With SevenNet-l3i5 (machine-learned potential), we obtain for tetragonal HgBa₂MnO₄ (No. 123) an average volume per atom of 19 A^3/atom.

Calculations on ZrTi3O8 (C2/m) (+1% biaxial strain in the (001) plane) with LDA yield an energy relative to the unstrained structure of 2.057 meV per atom and an average in-plane stress (tensile positive) of 3.194 GPa.

Calculations on tetragonal Mn₂Fe₂CoNi₃ (No. 99) with GGA-PBEsol yield an average volume per atom of 10 A^3/atom.

Calculations on an isolated sheet of Sb₂Te₃ with PBE+D3 yield a me* of 0.10 m_e.

With GGA-PBEsol, we obtain for Ga7N4P3 (R3m) an average volume per atom of 15 A^3/atom.

With RPBE, we obtain for KNbO3 (Pm-3m) (remark: doubtful) a reciprocal of the direction-averaged inverse hole effective mass of 1.552 m_e.

Calculations on tetragonal BiMnCrO₆ (No. 102) with r²SCAN yield a highest spin moment of any atom of 2.840 μB.

With GGA-PBE, we obtain for an isolated sheet of Bi₂Sb₄Se₆Te₃ (+2.4% biaxial strain in its plane) a me* of 0.10 m_e.

With MACE-MPA-0 (machine-learned potential), we obtain for trigonal Nb₈Al₂C₃N₃ (No. 164) a lowest zone-center optical phonon frequency (negative if imaginary) of 46.44 cm⁻¹.

With LDA, we obtain for tetragonal K₂PdCl₄ (No. 123) (+1.5% biaxial strain in the (001) plane) an average volume per atom of 26 A^3/atom. Experiment gives unstrained K2PdCl4 (P4/mmm) a volume of 28.77 Å³/atom (diffraction).

With GGA-PBEsol, we obtain for MnAu (C2/m) (-0.5% biaxial strain in the (100) plane) an average DOS within approximately ±0.4 eV of the Fermi level of 0.770 states/eV per atom and a highest spin moment of any atom of 3.450 μB. As measured, unstrained MnAu (CsCl type, tetragonally distorted at room temperature, P4/mmm) has an ordered moment of 4.6 μB (for Mn, extrapolated to 0 K).

Calculations on tetragonal SrPdO₂ (No. 123) with AM05 yield an average DOS within approximately ±0.2 eV of the Fermi level of 0.530 states/eV per atom and an avg. Fermi velocity vF of 2.544 10⁵ m/s.

With LDA, we obtain for BiSbSe3 (Cm) (remark: doubtful: the gap is so narrow that the bands may be crossed or inverted) a calculated minimum direct energy gap of 0.192 eV.

Calculations on trigonal HfSiC₂ (No. 156) (-0.5% biaxial strain in the (11-20) plane) with PBE+SOC (remark: doubtful) yield a reciprocal of the direction-averaged inverse hole effective mass of 0.835 m_e.

Calculations on Ca3Cd (Fm-3m) with GGA-PBE yield a crystallographic density Dx of 2.902 g/cc, a mean nearest-neighbour distance of 3.510 Å, a unit-cell parameter a of 8.105 Å and a ⟨d⟩ from the Cd site to its 8 NNs of 3.510 Å.

With LDA, we obtain for HfZrCl8 (P2) (+0.75% biaxial strain in the (001) plane) (remark: doubtful) a reciprocal of the direction-averaged inverse hole effective mass of 1.910 m_e.

Calculations on tetragonal GdPtPdAs₂ (No. 129) with PBE+U yield an average volume per atom of 19 A^3/atom.

With r²SCAN, we obtain for monoclinic I₂O₅ (No. 14) (-1.5% biaxial strain in the (010) plane) a longest O–X distance (X = first-shell neighbor) of 1.980 Å and a strain along the (010) plane normal of 1.081 %.

With vdW-DF-cx, we obtain for monoclinic LiNbO₃ (No. 12) a relative total energy (R-3 phase taken as zero) of 44.24 meV per atom.

With LDA, we obtain for Al2AsSb (R3m) a reciprocal of the direction-averaged inverse hole effective mass of 0.200 m_e, a modulus of rigidity (Hill average) of 34.01 GPa, a Hill Young's modulus EH of 86.54 GPa, an elastic stiffness constant C11 of 113.8 GPa and an elastic stiffness constant C12 of 39.64 GPa.

Calculations on Al2B4N3P3 (Amm2) with PBE+D3(BJ) yield a calculated bandgap of 0.4 eV.

With LDA, we obtain for NiAs-type CrTe (No. 194) (spins alternating (0001) planes) (remark: doubtful) an average DOS within approximately ±0.4 eV of the Fermi level of 1.024 states/eV per atom.

Calculations on trigonal Pb₃SeTe₂ (No. 164) with GGA-PBEsol yield an average volume per atom of 32 A^3/atom.

Calculations on monoclinic CuCrHfSe₄ (No. 10) (+2% uniaxial strain along [001], other dimensions held) with PET-OMat-S (machine-learned potential) yield an energy relative to the unstrained structure of 2.142 meV per atom and a uniaxial normal stress (compression negative) of 1.617 GPa.

Calculations on tetragonal LaScAl₂O₆ (No. 125) with GGA-PBEsol yield a formation enthalpy of -3.2 eV per atom.

Calculations on orthorhombic TaNb₃C₂N₂ (No. 25) (-0.75% biaxial strain in the (100) plane) with MACE-MPA-0 (machine-learned potential) yield an energy relative to the unstrained structure of 2.221 meV per atom and an average in-plane stress (tensile positive) of -4.309 GPa.

With GGA-PBEsol, we obtain for trigonal InBNSb (No. 156) a formation enthalpy of 0.1 eV per atom.

With r²SCAN, we obtain for NaLiFeO2 (Cmc21) a highest spin moment of any atom of 3.590 μB.

Calculations on trigonal GaAl₂P₃ (No. 156) with PET-MAD-S 1.6 (machine-learned potential) yield a formation enthalpy of -0.7 eV per atom.

Calculations on trigonal Ru₇Rh₂Pt₅ (No. 156) with MACE-MPA-0 (machine-learned potential) yield an average volume per atom of 15 A^3/atom.

Calculations on orthorhombic Al₄P₂AsSb (No. 38) with PET-OMat-S (machine-learned potential) yield a K0 of 67 GPa.

With GGA-PBEsol, we obtain for hexagonal Ni₆GaSn (No. 187) (+1.2% biaxial strain in the (0001) plane) (remark: doubtful) an average DOS within approximately ±0.2 eV of the Fermi level of 0.820 states/eV per atom.